DFT results

PBE+D3(BJ) gives a two-dimensional crystal of monoclinic W$_{2}$S$_{3}$Se (space group P2/m, No. 10) (2 layers) a mean distance to the nearest neighbour of 2.428 Å, a height between the outermost atoms of 9.467 Å and a mean spacing of the layers of 6.259 Å. r2SCAN gives a neutral Si vacancy defect in orthorhombic SnSiO$_{4}$ (space group C222$_{1}$, No. 20) (24-atom cell) a net spin moment of the cell of 4 μB and a largest spin moment on one atom of 0.924 μB. HSEsol predicts that monoclinic YGa$_{3}$Sc$_{6}$N$_{10}$ (space group Pm, No. 6) has a calculated band gap of 1.9 eV. PBE gives a neutral Al vacancy (next to 1 As and 3 P) in Ga3Al3P5As (space group P1) (24-atom cell, from the pure elements) a defect formation energy of 4.4 eV. PBE+D3 gives a neutral Te-on-Ga antisite defect (site 3 of 3) in a sheet of gallium monotelluride (GaTe) (36-atom cell) a net spin moment of the cell of 1 μB and a largest spin moment on one atom of 0.394 μB. Measurements on GaAlO3 (alloy, R-3c) find a band gap of 6.45 eV (film, XPS energy-loss onset). HSE06@PBE predicts that rhombohedral GaAlO$_{3}$ (space group R3, No. 146) has a calculated band gap of 5.7 eV. PBEsol predicts that Sr on the K site in O3-potassium chromium disulfide (25% Sr) (remark: doubtful: the moment doesn't fit the electron count, so bands are partly filled on this k-mesh) has a net spin moment of the cell of 11.98 μB and a largest spin moment on one atom of 2.913 μB. LDA predicts that a neutral Si-on-Co antisite defect in cubic Co$_{3}$NiSi$_{8}$ (space group Pm-3m, No. 221) (24-atom cell, from the pure elements) has a defect formation energy of 3.4 eV. SevenNet-l3i5 (machine-learned potential) predicts that orthorhombic ScZnAlO$_{4}$ (space group Imma, No. 74) has a shear modulus (Hill average) of 78.60 GPa and a Young's modulus (Hill average) of 203.3 GPa. As measured, HfO2 (P21/c) has a volume of 11.53 Å³/atom (diffraction). PET-OMat-S (machine-learned potential) gives rutile hafnium(IV) oxide (space group P4$_{2}$/mnm, No. 136) a volume of 13 Å³ per atom. PBE predicts that the orthorhombic Mn$_{2}$HgS$_{3}$(100) surface (space group Imm2, No. 44) (4.1 Å film) has a net moment of 1.7 μB per atom. r2SCAN predicts that a neutral Zn-on-In antisite defect in rhombohedral ScZnInO$_{4}$ (space group R3m, No. 160) (28-atom cell) has a net spin moment of the cell of 0.995 μB and a largest spin moment on one atom of 0.118 μB. As measured, AgGaSSe (alloy, I-42d) has a band gap of 2.33 eV (nanostructure, UV-vis absorption edge extrapolation). r²SCAN+rVV10 predicts that AgGaSSe (space group Cc) has a calculated band gap of 1.0 eV. Experiment gives LiNbO3 (R3c) an electron affinity of 1.5 eV. HSE06@PBE gives the (11-20) surface of ferroelectric LiNbO3 (space group R3c) (10.1 Å film) an electron affinity of 3.1 eV. PBE+D3(BJ) predicts that a neutral Mo vacancy defect in trigonal WMoSSe$_{3}$ (space group P3m1, No. 156) (under -2% of biaxial strain in the (0001) plane, 24-atom cell, from the pure elements) has a defect formation energy of 5.0 eV. PBEsol predicts that the (111) surface of K (space group Im-3m) (16.6 Å film) (remark: doubtful: the k-mesh, or the interpolation on it, may be too coarse) has a density of states within about 0.2 eV of the Fermi level of 0.903 states/eV per atom.